## hafnium titanium tantalum nitride HfTi₃TaN₅ in R3m
SevenNet-l3i5 (machine-learned potential) results
V/N: 10.3 Å^3/atom

## cubic perovskite SrNbO₃
GGA-PBE results
V/N: 13.4 Å^3/atom
experimental value: SrNbO3 (Pnma): volume 13.07 Å³/atom (diffraction)

## Cu₃PAs in P6̄m2, pressure: 2 GPa
GGA-PBE results
V/N: 17.5 Å^3/atom

## scandium nickel fluoride ScNi₂F₈ in I4̄2m
PBE+U results
V/N: 11.3 Å^3/atom

## BaCuPbO4 in I4mm
PET-MAD-S 1.6 (machine-learned potential) results
V/N: 14.0 Å^3/atom

## rubidium yttrium sulfide RbYS₂ in R3̄m
GGA-PBE results
V/N: 27.6 Å^3/atom
experimental value: volume 26.95 Å³/atom (302 K, diffraction)

## Pd5GaAs in P4/mmm, +1% uniaxial strain along [110]
SevenNet-l3i5 (machine-learned potential) results
V/N: 16.0 Å^3/atom

## Al4Se3S in P3m1, +0.8% biaxial strain in the (0001) plane
r2SCAN+D3(BJ) results
V/N: 24.3 Å^3/atom

## magnesium zinc oxide MgZnO₂ in R3m, -0.75% (101̄0) biaxial strain
rigid-ion Morse (force field) results
V/N: 11.8 Å^3/atom

## zinc cadmium oxide ZnCdO₂ in P4/mmm, +1.2% (100) biaxial strain
DFT-LDA results
V/N: 11.3 Å^3/atom

## C in R-3
GFN1-xTB (tight binding) results
V/N: 5.4 Å^3/atom
experimental value: C (Fd-3m): volume 5.67 Å³/atom (323 K, diffraction)

## LuZn₃PAs₂ in P6̄m2, uniaxial strain ∥ [0001]: -0.5%
PET-OMAD-S (machine-learned potential) results
V/N: 24.4 Å^3/atom

## anatase titania
GGA-PBEsol results
V/N: 11.3 Å^3/atom
experimental value: volume 11.35 Å³/atom (298 K, diffraction)

## Pb₂SbBr in P3m1, -0.75% (0001) biaxial strain
r²SCAN results
V/N: 38.5 Å^3/atom

## GeTaCSn in Pmm2, pressure: 20 GPa
GGA-PBE results
V/N: 16.9 Å^3/atom

## strontium aluminum zirconium oxide SrAl₂ZrO₆ in R32
GGA-PBEsol results
V/N: 10.2 Å^3/atom

## gallium aluminum phosphide Ga₂AlP₃ in Cmc2₁, Cmc21 chemical order, 33% hetero-pairs
GFN1-xTB (tight binding) results
V/N: 22.1 Å^3/atom

## cubic lead zirconium oxide in Pm3̄m
GGA-PBEsol results
V/N: 14.1 Å^3/atom
experimental value: PbZrO3 (Pbam): volume 14.27 Å³/atom (100 K, diffraction)

## L10 ZnPt in P4/mmm
SCAN results
V/N: 13.8 Å^3/atom
experimental value: volume 14.40 Å³/atom (diffraction)

## zinc telluride in P6₄22, +1.5% (0001) biaxial strain
DFT-LDA results
V/N: 25.1 Å^3/atom
experimental value: unstrained ZnTe (F-43m): volume 28.08 Å³/atom (diffraction)

## SrZrO₂Se in P4/mmm
GGA-PBE results
V/N: 19.4 Å^3/atom

## SrAlGa in P-6m2
r²SCAN results
V/N: 26.8 Å^3/atom

## WAl in Cmmm
GGA-PBEsol results
V/N: 15.1 Å^3/atom

## silver chloride Ag₂Cl in P3̄m1
r²SCAN results
V/N: 19.4 Å^3/atom

## intermetallic Ag₂AuSn in Pmm2
SevenNet-0 (machine-learned potential) results
V/N: 19.6 Å^3/atom

## Ge3C in Cm
DFT-LDA results
V/N: 16.2 Å^3/atom

## hafnium niobium nitride Hf₃Nb₂N₅ in R3̄m, uniaxial strain ∥ [11̄00]: +1%
r²SCAN results
V/N: 11.2 Å^3/atom

## orthorhombic-I hafnium dioxide in Pbca
MACE-MPA-0+D3(BJ) (machine-learned potential) results
V/N: 11.6 Å^3/atom
experimental value: volume 11.04 Å³/atom (diffraction)

## BaAlPO3F2 in P-62c
SevenNet-l3i5 (machine-learned potential) results
remark: doubtful: it relaxed to a cell whose proportions differ from the given one's by over 8%
V/N: 14.6 Å^3/atom

## cubic barium titanium oxide
optB86b-vdW results
V/N: 12.9 Å^3/atom
experimental value: volume 12.86 Å³/atom (diffraction)

## potassium zinc zirconium oxide K₂ZnZrO₄ in F4̄3m, pressure: 1.5 GPa
GGA-PBEsol results
V/N: 21.5 Å^3/atom

## cadmium gallium arsenide CdGa₂As₂ in Cmmm
PBE+D3(BJ) results
V/N: 20.4 Å^3/atom